DFT results

| Compound | Symmetry | System | Method | Remark | Result | lab value |
|---|---|---|---|---|---|---|
| NbS5Ta | Amm2, orthorhombic | at 1.5 GPa | optB88-vdW | - | calculated electronic band gap 0.00 eV | - |
| Sc2SeTe2 | - | 2D sheet, +2.4% uniaxial strain in its plane, at right angles to a shortest lattice vector, other dimensions held | PBE | - | ionization energy 5.42 eV | - |
| V2CuAl | P3m1 | - | r2SCAN | - | cell volume per atom 13.4 A^3/atom | - |
| body-centered cubic Ru | - | - | AM05 | - | cell volume per atom 13.7 A^3/atom | Ru (P63/mmc): volume 13.55 Å³/atom (diffraction) |
| Ge3Ru4Si | R3, rhombohedral | +2% biaxial strain in the (0001) plane, other dimensions held | PBE | doubtful: the gap is so narrow that the bands may be crossed or inverted | calculated electronic band gap 0.11 eV | - |
| HNaS | R3m, rhombohedral | - | PBE0@PBE | - | calculated minimum direct band gap 5.174 eV | - |
| ZrTiN2 | P2/m | +2.4% uniaxial strain along [001] | r2SCAN | - | DOS within ~0.4 eV of E_F 0.383 states/eV per atom; total energy per atom referenced to zero strain 7.264 meV/atom; uniaxial tensile stress (negative in compression) 9.071 GPa | - |
| MgO3Zn2 | Imm2, orthorhombic | at 10 GPa | r2SCAN | - | calculated minimum direct band gap 2.133 eV | MgO3Zn2 (alloy, P63mc): band gap 3.99 eV (film, optical transmission) |
| Ba3O9RuTi2 | P4/mmm, tetragonal | - | PBE | - | crystallographic density D_x 6.413 g/cc; average nearest-neighbor distance 2.168 Å; a-axis length 4.013 Å; c 12.11 Å; average of the 6 shortest interatomic distances from the Ru site 2.021 Å | - |
| HfO4Zr | P21/c, monoclinic | - | revPBE | doubtful: it includes the strain energy of another functional's geometry | formation energy -3.25 eV atom⁻¹ | - |
| Mg5O8Zn3 | R3m, rhombohedral | +0.5% biaxial strain in the (0001) plane | rigid-ion Morse (force field) | - | total energy per atom referenced to zero strain 0.546 meV/atom; avg. in-plane stress (+ = tension) 1.849 GPa | - |
| HgZnSeTe | R3m | +1% uniaxial strain along [11-20] | PBE | - | avg. transverse strain ε_T -0.312 % | - |
| AgPt2Zn | P4/mmm, tetragonal | -3% biaxial strain in the (001) plane, other dimensions held | rSCAN | - | DOS within ~0.2 eV of E_F 0.440 states/eV per atom | - |
| Nb3Si2Ta3 | R32, rhombohedral | - | MACE-MPA-0 (machine-learned potential) | - | frequency of the lowest Γ-point optical mode (negative values denote imaginary frequencies) 95.28 cm-1 | - |
| Ca5OTe4 | I4/mmm | - | LAK | - | CBM effective mass 0.50 m0 | - |
| Ba2NbO6Sc | P4/mmm, tetragonal | - | r2SCAN | - | a-axis length 4.116 Å; c 8.305 Å; crystallographic density D_x 6.001 g/cc; average nearest-neighbor distance 2.173 Å | - |
| YNi2P2 | I4/mmm | - | PET-MAD-S 1.6 (machine-learned potential) | - | frequency of the lowest Γ-point optical mode (negative values denote imaginary frequencies) 141.4 cm-1 | - |
| MnS | I-4m2, tetragonal | +1% biaxial strain in the (001) plane | PBE | - | magnetic moment per atom 0.00 μB per atom | - |
| O6Si2Zr | C222, orthorhombic | - | LDA | doubtful | harmonic average of the effective mass of holes over crystal directions 1.867 m0 | - |
| MgO2Zn | Pmc21, orthorhombic | +2% uniaxial strain along [100] | rigid-ion Morse (force field) | - | frequency of the lowest Γ-point optical mode (negative values denote imaginary frequencies) 101.7 cm-1 | - |
| F2Sn | P41212, tetragonal | +2% biaxial strain in the (110) plane | PBE | - | a-axis length 5.335 Å; c 8.756 Å; crystallographic density D_x 4.177 g/cc; average nearest-neighbor distance 2.113 Å; smallest first-neighbour distance of tin 2.113 Å; distance from Sn to its farthest first-shell neighbor 2.371 Å | unstrained F2Sn (monoclinic, C2/c): density 4.85 g/cm³ |
| CdO6PbS2 | Pm, monoclinic | - | PBE | - | calculated electronic band gap 2.58 eV | - |
| MgO4Sc2 | R3m, rhombohedral | - | PBEsol | - | crystallographic density D_x 3.499 g/cc; average nearest-neighbor distance 2.015 Å; a-axis length 3.383 Å; c 25.60 Å; average of the 4 shortest interatomic distances from the Mg site 1.998 Å | - |
| Cd2S3SeZn2 | P3m1, trigonal | -3% biaxial strain in the (0001) plane | GLLB-SC | - | calculated minimum direct band gap 1.574 eV | - |